| Formula | Space group | System | Method | Volume [Å³ per atom] | experiment |
|---|---|---|---|---|---|
| KBiSe₂ | R3m | - | DFT (LDA) | 28.7 | KBiSe2 (R-3m): volume = 30.22 Å³/atom (298 K, diffraction) |
| HfNiGa | I4mm | - | DFT (r2SCAN) | 15.2 | - |
| HfPS | P4/nmm | - | MACE-MPA-0 (machine-learned potential) | 16.3 | - |
| Au₅Cu | P4/mmm | - | DFT (PBEsol) | 16.1 | - |
| Ra₄TeSeF₄ | Cmmm | - | PET-MAD-S 1.6 (machine-learned potential) | 29.3 | - |
| Cu3Au-type Mg₃In | - | - | HISS | 22.6 | - |
| MgLa₂Y | P4mm | - | DFT (PBEsol) | 30.7 | - |
| Ag3SnF7 | Cm | - | r2SCAN+rVV10 | 13.7 | - |
| HgAsAlSeTe₃ | P1 | - | DFT (PBEsol) | 30.2 | - |
| In₂AlGaTe₄ | C2 | - | AM05 | 36.4 | - |
| Co₂NiAl | P4/mmm | at 3 GPa | hybrid DFT (HSE06) | 11.5 | - |
| ZnAl₂SeTe₃ | P1 | - | DFT (PBEsol) | 28.3 | - |
| MgBe₂P₂ | P-3m1 | - | PET-OMat-S (machine-learned potential) | 14.3 | - |
| HfNbCS | P-6m2 | - | DFT (r2SCAN) | 14.3 | - |
| Ag₂ScGe | P4/mmm | - | PET-OMat-S (machine-learned potential) | 18.7 | - |
| ZnTe | C2/m | - | HSE06+D3(BJ) | 26.3 | ZnTe (F-43m): volume = 28.22 Å³/atom (diffraction) |
| beta-Ta2H | C222 | - | DFT (r2SCAN) | 12.9 | - |
| LiVTe₂ | P6₃/mmc | (0001) in-plane biaxial strain of -1% | PET-OMAD-S (machine-learned potential) | 20.5 | - |
| PdGeS₄ | C2/m | - | optB86b-vdW | 19.1 | - |
| La₄CuZn | P4/mmm | - | DFT (PBEsol) | 26.7 | - |
| NOClF₄ | I4cm | at 3 GPa | r2SCAN+D4 | 12.6 | - |
| MoPt2-type CrNi2 | Immm | - | DFT (r2SCAN) | 10.6 | - |
| La2O3 | R-3c | - | optB88-vdW | 17.9 | La2O3 (Ia-3): volume = 18.62 Å³/atom (diffraction) |
| rhombohedral GeTe | - | - | PET-OMAD-S (machine-learned potential) | 26.1 | GeTe (Fm-3m): volume = 27.27 Å³/atom (diffraction) |
| BaSiSe₃ | C2/m | - | r2SCAN+D4 | 28.6 | - |
| Be₂Zn₃S₄Se | I-4m2 | - | DFT (r2SCAN) | 18.0 | - |
| BI3 | P63/m | at 4 GPa | HSE06+D3 | 30.5 | BI3 (P63/m) at ambient pressure: volume = 38.48 Å³/atom (diffraction) |
| AgTaO3 | R-3c | - | r2SCAN+D3(BJ)-ATM | 12.0 | AgTaO3 (R3c): volume = 12.10 Å³/atom (diffraction) |
| Ti₄PAsBiSb | P2/m | (001) in-plane biaxial strain of +1.5% | hybrid DFT (HSE06) | 19.1 | - |
| Ta₄Au | I4/m | - | DFT (LDA) | 17.0 | - |
| Li₆PO₅I | F-43m | - | r2SCAN+D3(BJ)-ATM | 11.2 | - |
| YPt | Pm-3m | - | hybrid DFT (HSE06) | 21.1 | - |